- Mo5Ge3 (I4/mcm), neutral Mo vacancy, Mo-rich: PBEsol defect formation energy 0.83 eV
- Mn3Ga2O8 (C2/m), (100) surface: r²SCAN+U+rVV10 surface energy σ 1.10 J/m2
- monoclinic P2Te2O9 (Cc): HSE06 calculated bandgap 5.19 eV; vs measured: band gap 4.3 eV
- ilmenite-type ZnTiO3 (R-3): r2SCAN splitting between the lowest and next conduction bands at the conduction band minimum 0.39 eV, minimum splitting between the top two valence bands near the VBM 0.00 eV, hole effective mass in the lightest direction 1.70 m₀, largest principal effective mass of holes 1.83 m₀, absolute VBM offset between spin channels 0.00 eV, vertical energy spacing from the valence band edge to the next band below 0.56 eV